DFT results

formula & space group & case & measured & theory & remark & result \\
\hline
La2Pd2Tl & P4/mbm & - & - & r2SCAN & - & volume 25.1 Å³/atom \\
C20H14N2O8 & P-1 & at 8 GPa & - & HSE06+D3(BJ) & doubtful: the cell isn't fully relaxed & calculated smallest direct gap 2.639 eV \\
Cu6 Ta1 Te8 V1 & #115 & (110) in-plane biaxial strain of +2% & - & PBEsol & - & mean electron effective mass 1.11 m_e \\
Mn1 Ni3 Pd1 & #107 & - & - & HSEsol & - & net magnetic moment 1.31 μB/atom \\
N3 W2 Zr2 & #12 & -1.6% axial strain in the [100] direction & - & PET-OMat-S (machine-learned potential) & - & volume 12.5 Å³/atom \\
Ge3 Sc4 Si1 & #8 & - & - & r2SCAN & - & formation energy -0.90 eV/atom \\
RhB & P63/mmc & - & - & r2SCAN & - & density of states within about 0.2 eV of the Fermi level 0.125 states/eV per atom \\
Nb3S2 & I4/mmm & - & - & r2SCAN & doubtful: it includes the strain energy of another functional's geometry & formation energy -0.88 eV/atom \\
Cd2 Fe1 Hg1 Te4 & #25 & +2.25% [010] uniaxial strain, lateral dimensions fixed & - & r2SCAN & - & net magnetic moment 0.00 μB/atom \\
Hf3 Ni1 Rh4 & #123 & - & - & LDA & doubtful: the average over energy may be far from the value at the Fermi level itself, and can even change the other way & density of states within about 0.2 eV of the Fermi level 0.424 states/eV per atom \\
SrGaTaO5 & C2/c & -1.5% uniaxial strain along [010] & - & PBEsol & - & mean electron effective mass 0.69 m_e \\
Pt1 Rh5 & #189 & - & - & PET-OMat-S (machine-learned potential) & - & bulk modulus 252 GPa \\
As1 Li1 Na2 Se4 & #82 & - & - & WC & - & formation energy -0.67 eV/atom \\
MnFeSi2 & P4/mmm & - & - & OFR2 & - & volume 10.3 Å³/atom \\
Co4 Hf1 In4 Pt4 Zr3 & #215 & FM configuration & - & LDA & - & volume 15.9 Å³/atom \\
Hg3 Mg1 Te4 & #115 & - & - & r2SCAN & - & elastic constant C33 48.78 GPa; elastic constant C44 19.49 GPa; Poisson's ratio (Hill average) 0.344; longitudinal speed of sound in a polycrystal 2.927 km/s; transverse speed of sound in a polycrystal 1.427 km/s; elastic Debye temperature 145.8 K \\
Ge1 Pu1 & #62 & (100) in-plane biaxial strain of +1.5% & - & r2SCAN & - & density of states within about 0.2 eV of the Fermi level 1.216 states/eV per atom; spin polarisation near the Fermi level 76.69 %; largest spin moment on one atom 5.435 μB \\
S2 Se1 Sn6 Te3 & #47 & - & - & r2SCAN & - & volume 29.1 Å³/atom \\
Co2AgGe4 & R-3m & - & - & PBEsol & - & elastic constant C33 234.0 GPa; elastic constant C44 43.72 GPa; Poisson's ratio (Hill average) 0.330; longitudinal speed of sound in a polycrystal 4.753 km/s; transverse speed of sound in a polycrystal 2.396 km/s; elastic Debye temperature 322.0 K \\
Cl6 Fr2 Te1 & #225 & (110) in-plane biaxial strain of +0.8% & - & r2SCAN & doubtful & hole mass (harmonic mean over directions) 2.471 m_e \\
C2 Se1 Te1 Zr4 & #187 & - & - & SevenNet-l3i5 (machine-learned potential) & without LO-TO splitting & highest zone-center phonon frequency 611 cm-1 \\
AlB2-type molybdenum diboride & - & - & volume 8.36 Å³/atom (diffraction) & SevenNet-0 (machine-learned potential) & - & volume 8.9 Å³/atom \\
Br4 Cs1 H2 K1 & #97 & - & - & OFR2 & - & mean electron effective mass 0.37 m_e \\
Mo6 Ta1 & #139 & - & - & PBEsol & without LO-TO splitting & highest zone-center phonon frequency 269 cm-1 \\
Fe2 Mo1 Pt3 & #123 & - & - & PBEsol & - & density of states within about 0.2 eV of the Fermi level 0.712 states/eV per atom; spin polarisation near the Fermi level -14.90 %; largest spin moment on one atom 2.874 μB \\
SrNiRuGe2 & I-4m2 & - & - & PET-OMat-S (machine-learned potential) & - & elastic constant C44 57.70 GPa; Poisson's ratio (Hill average) 0.248; longitudinal speed of sound in a polycrystal 4.464 km/s; transverse speed of sound in a polycrystal 2.583 km/s; elastic Debye temperature 320.7 K \\
Ga1 Sb1 Se2 Te1 & #156 & - & - & r²SCAN+rVV10 & - & volume 26.1 Å³/atom \\
Cu3 Lu2 Y1 & #123 & - & - & SevenNet-l3i5 (machine-learned potential) & - & bulk modulus 75 GPa \\
Cu1 Pt1 Rh1 Ti1 & #47 & pressure: 1.5 GPa & - & HISS & - & calculated band gap 0.00 eV \\
Al1 Nb6 Pb1 & #200 & - & - & HSE06 & - & formation energy -0.13 eV/atom \\
Bi2 I1 La1 O4 & #123 & - & - & MACE-MPA-0 (machine-learned potential) & - & shear modulus (Hill average) 26.21 GPa; Young's modulus (Hill average) 69.46 GPa; elastic constant C11 141.2 GPa; elastic constant C12 74.47 GPa; elastic constant C13 33.44 GPa; elastic constant C33 77.06 GPa \\
ZrMoSe4 & P2/m & - & - & r²SCAN+rVV10 & - & formation energy -0.95 eV/atom \\